Simulation summary

We ran r2SCAN+rVV10 on monoclinic Zn2NH2F3 (Pc) and found that its magnetic moment per atom is 0.0 μ_B/atom.
When cubic GaNiGe (F-43m) is calculated with DFT-PBEsol, the theoretical density is 7.51 g/cm3 and the electronic density of states at the Fermi level N(E_F) is 0.33 per eV per atom.
We ran DFT (r2SCAN) on ScRhBi (F-43m) and found that its magnetic moment per atom is 0.0 μ_B/atom.
When orthorhombic PtScGe (Pnma) is calculated with DFT (r2SCAN), the total solar absorptance of a smooth, flat surface is 49 %, the Q_LSP (−ε′/ε″) at 633 nm is 0.00 and the R at 633 nm is 44 %.
We ran r2SCAN, for the best-conducting or the mean polarisation on cubic InAu2Li (Fm-3m) and found that its lowest plasmon energy (best-conducting or mean polarization) is 7.99 eV.
When tetragonal ZrNBr (I-4m2) is calculated with r2SCAN+rVV10, the calculated E_g (direct) is 2.54 eV.
We ran DFT (r2SCAN) on orthorhombic MgHCl (Pnma) and found that its theoretical density is 1.98 g/cm3, its ΔE vs. competing phases is 49 meV atom⁻¹ and its cohesive energy per atom is 2.95 eV per atom.
When ZnGaSbTe (R3m) is calculated with r2SCAN, of the electrons alone, at long wavelengths, the birefringence is 0.086 and the refractive index is 3.332.
We ran r2SCAN+rVV10 on trigonal GaLa2I2 (P-3m1) and found that its mean atomic volume is 37 A^3/atom.
We ran DFT (r2SCAN) on orthorhombic RhRuBaN (Pmmm) and found that its theoretical density is 7.27 g/cm3, its cohesive energy per atom is 4.73 eV per atom and its electronic density of states at the Fermi level N(E_F) is 0.63 per eV per atom.
When RhPb2 (I4/mcm) is calculated with linear response in PBEsol, the electron-phonon coupling parameter λ_el-ph is 0.52.
We ran a learned potential, at 300 K with vibrations, on a structure that the potential relaxed and DFT didn't on orthorhombic Ga2Sc (Imma) and found that its mean atomic volume at T = 300 K from a machine-learned force field with lattice vibrations is 18.01 A^3/atom. In the lab, it shows a volume of 18.06 Å³/atom (diffraction).
When tetragonal TaSiAs (P4/nmm) is calculated with DFT (r2SCAN), the electrical resistivity at 300 K is 42 μΩ cm. When TaSiAs (P4/nmm) is measured, the resistivity is 398 μΩ cm (nanostructure, 725 nm, 300 K, four-terminal resistance).
We ran r2SCAN, for the best-conducting or the mean polarisation on orthorhombic CdMg2 (Pnma) (remark: above a zero of ε1 at 0.97 eV that is too damped to count) and found that its lowest plasmon energy (best-conducting or mean polarization) is 9.37 eV.
We ran DFT (LDA) on monoclinic SnO2 (P2/m) and found that its heat of formation is -1.9 eV per atom. In the lab, SnO2 (rutile, P42/mnm) shows a formation enthalpy of -580 kJ/mol.
When Th2SnTe (Fm-3m) is calculated with r2SCAN+rVV10, the width of the photon-energy range with indefinite permittivity is 0.00 eV, the C* is 5, the CIELAB L* is 80, the CIELAB a* is -5, the b* (yellowness/blueness) is 1 and the lowest of the three principal plasma energies is 3.49 eV.